First-principles data

## Mo [Im-3m]
revTPSS results
cell volume per atom: 15.4 Å^3/atom
lab value: volume 15.58 Å³/atom (diffraction)

## NbF5 [C2/m, monoclinic]
r²SCAN+rVV10 results
cell volume per atom: 13.3 Å^3/atom
lab value: volume 14.72 Å³/atom (diffraction)

## CeTe3 [Cmcm]
DFT (PBEsol) results
cell volume per atom: 29.9 Å^3/atom
lab value: CeTe3 (Ama2): volume 31.13 Å³/atom (diffraction)

## ordered GaSn0.5Ge0.5S3 [Fdd2, orthorhombic]
PBE0 results
cell volume per atom: 24.7 Å^3/atom
lab value: volume 23.79 Å³/atom (298 K, diffraction)

## SnGeS3 [P2_1/c, monoclinic]
AM05 results
cell volume per atom: 27.5 Å^3/atom
lab value: volume 24.47 Å³/atom (diffraction)

## A15 V3Ga [Pm-3n]
optB88-vdW results
cell volume per atom: 13.6 Å^3/atom

## ErFeO3 [Pnma, orthorhombic]
r²SCAN+rVV10 results
cell volume per atom: 10.9 Å^3/atom
lab value: volume 11.15 Å³/atom (diffraction)

## Tl2SeO4 [Pnma]
DFT (r2SCAN) results
cell volume per atom: 18.9 Å^3/atom
lab value: volume 18.84 Å³/atom (291 K, diffraction)

## otavite (CdCO3)
RPBE results
cell volume per atom: 12.6 Å^3/atom
lab value: volume 11.39 Å³/atom (diffraction)

## KInS2 [C2/c, monoclinic]
AM05 results
cell volume per atom: 28.6 Å^3/atom
lab value: volume 27.91 Å³/atom (diffraction)

## SmPd2Al3 [P6/mmm, hexagonal]
AM05 results
cell volume per atom: 17.5 Å^3/atom
lab value: volume 17.76 Å³/atom (diffraction)

## Cs2HfF6 [P-3m1]
HSEsol results
cell volume per atom: 19.2 Å^3/atom
lab value: volume 19.65 Å³/atom (diffraction)

## CaZnOS [P63mc]
r²SCAN+rVV10 results
cell volume per atom: 17.1 Å^3/atom

## B2 TlBr
hybrid DFT (HSE06) results
cell volume per atom: 32.8 Å^3/atom
lab value: volume 31.52 Å³/atom (diffraction)

## ScAg2 [I4/mmm, tetragonal]
DFT (r2SCAN) results
cell volume per atom: 18.6 Å^3/atom

## Sr(N3)2 [Fddd, orthorhombic]
B3LYP results
cell volume per atom: 15.7 Å^3/atom